Computed values

Sr$_{2}$HfTiO$_{6}$ (space group No. 87) | SCAN (remark: doubtful: it includes the strain energy of another functional's geometry) | heat of formation -3.64 eV per atom
indium phosphide(110) slab, 8.3 Å film | PW91 | VBM depth below vacuum 5.25 eV; vs experimental value: ionisation energy = 5.69 eV (zincblende, (110) face, 300 K, photoemission)
Bi$_{3}$SbSe$_{2}$Te$_{4}$ (space group No. 8), As-for-Te substitution (next to 3 Bi), 25% As | DFT (PBEsol) | calculated energy gap between occupied and unoccupied states 0.000 eV
delafossite silver indium oxide (space group No. 166) | DFT (PBEsol) | calculated E$_{g}$^dir 1.011 eV; vs experimental value: smallest direct gap = 3.0 eV (3-layer polytype, powder, diffuse reflectance)
SnSiGe$_{4}$C$_{6}$ (space group No. 8) | SCAN | CBM effective mass 0.32 m_e
cobalt (space group No. 225), neutral vacancy, 27-atom cell | DFT (PBEsol) | average outward displacement of the defect's nearest neighbors -0.006 angstrom | largest displacement magnitude among host-lattice atoms 0.007 angstrom
BaCd$_{2}$P$_{2}$(10$\bar{1}$1) slab (space group No. 164), 6.9 Å film | PBE+D4 (remark: doubtful: it includes the strain energy of another functional's geometry) | surface energy γ 0.51 J/m2
TlInBi2 (space group Pmma) | DFT (PBEsol) | length of lattice vector a 4.826 angstrom | b-axis lattice constant 5.043 angstrom | c 9.616 angstrom | density 10.46 g/cm3 | mean distance to the closest neighbouring atom 3.387 angstrom | smallest interatomic separation 3.367 angstrom
GeSi$_{4}$ (space group No. 166), Sb-for-Si substitution (site 3 of 4), 1 in 32 | DFT (r2SCAN) | ΔE$_{sub}$ 1.08 eV
Bi3SbSe3Te3, sheet | DFT (PBE) | length of lattice vector a 4.269 angstrom | b-axis lattice constant 7.375 angstrom | geometric thickness (center to center of the outermost atoms) 7.671 angstrom
YB$_{2}$C$_{2}$ (space group No. 12) | SCAN | electronic density of states near the Fermi level (within about 0.4 eV) 0.165 states/eV per atom
aluminum monoselenide (space group No. 12), ultrathin sheet, 1 layer | r2SCAN+D3(BJ) | CBM effective mass 0.35 m_e
W$_{2}$MoSi$_{6}$(001) slab (space group No. 21), 6.6 Å film | DFT (r2SCAN) | E$_{vac}$ − E$_{F}$ 4.16 eV
titanium nitride, C-for-N substitution, 1 in 16 | PBE+D2 (remark: doubtful: it includes the strain energy of another functional's geometry) | ΔE$_{sub}$ 1.59 eV
YSc$_{2}$AlN$_{4}$(010) slab (space group No. 8), 7.9 Å film | DFT (PBEsol) | VBM depth below vacuum 3.31 eV
1T-nickel ditelluride (space group No. 164) | DFT (PBE) | length of lattice vector a 3.886 angstrom | c 5.333 angstrom | density 7.473 g/cm3 | mean distance to the closest neighbouring atom 2.598 angstrom | smallest interatomic separation 2.598 angstrom; vs experimental value: a = 3.869, c = 5.308 Å (melonite, cadmium iodide type), density = 7.35 g/cm³ (melonite, average value)
Bi$_{2}$Sb$_{2}$SeTe$_{5}$, Sn-for-Sb substitution in a sheet, 1 in 4 | PBEsol+D3(BJ) (remark: doubtful) | net spin magnetisation per cell 0.000 μB | largest local magnetic moment (spin contribution) 0.000 μB
RuNiSi4 (space group P4/mmm), (101) surface, 9.6 Å film | PET-OMat-S (machine-learned potential) | surface energy γ 1.14 J/m2
In$_{4}$AlP$_{2}$As$_{3}$(100) slab (space group No. 119), 6.3 Å film | DFT (PBEsol) | electron affinity χ 4.73 eV
Au$_{3}$In (space group No. 59) | PBEsol+D3(BJ) (remark: doubtful: it includes the strain energy of another functional's geometry) | heat of formation -0.15 eV per atom
ZrO2 (space group P42/nmc), (100) surface, 10.9 Å film | DFT (PBEsol) (remark: doubtful: the cells may differ in a second way, such as a distortion that only some of them made, so their differences needn't come from the stated change) | VBM depth below vacuum 5.99 eV
Hf$_{2}$ZrTiS$_{8}$ (space group No. 10), ultrathin sheet, 1 layer | PBE+D3(BJ) | CBM effective mass 0.52 m_e
MnP-type nickel germanide(100) slab, 7.9 Å film | WC | calculated band gap 0.00 eV
ZrVB$_{4}$ (space group No. 71) | MACE-MPA-0 (machine-learned potential) | B$_{0}$ 235 GPa
CdZnNb$_{2}$O$_{7}$ (space group No. 5) | DFT (PBE) | density 4.809 g/cm3 | mean distance to the closest neighbouring atom 1.915 angstrom | length of lattice vector a 6.620 angstrom | b-axis lattice constant 9.290 angstrom | c 5.419 angstrom | lattice angle β of the conventional cell 99.79 deg
SrPbCuO$_{3}$(100) slab (space group No. 44), 3.5 Å film | DFT (PBEsol) | electronic density of states near the Fermi level (within about 0.2 eV) 0.204 states/eV per atom
tetragonal barium tungstate(001) slab, 9.7 Å film | PW91 | VBM depth below vacuum 7.01 eV
TaSiC$_{2}$ (space group No. 186) | DFT (PBE) | min. optical phonon freq. at Γ (imag. as negative) 56.00 cm⁻¹
zinc-blende beryllium selenide | DFT (PBE) | ε$_{s}$ 7.8
In4AlGaAs6 (space group Cm), neutral As vacancy (site 3 of 4), 36-atom cell, from the pure elements | SevenNet-l3i5 (machine-learned potential) | energy of formation 1.95 eV
titanium monoselenide, (001) surface slab, about 9 Å thick, with S for the outermost Se | DFT (PBE) | calculated band gap 0.00 eV
TiVTe$_{4}$ (space group No. 10), ultrathin sheet, 1 layer | PBE+D3(BJ) | cleavage energy E$_{cl}$ 0.64 J/m2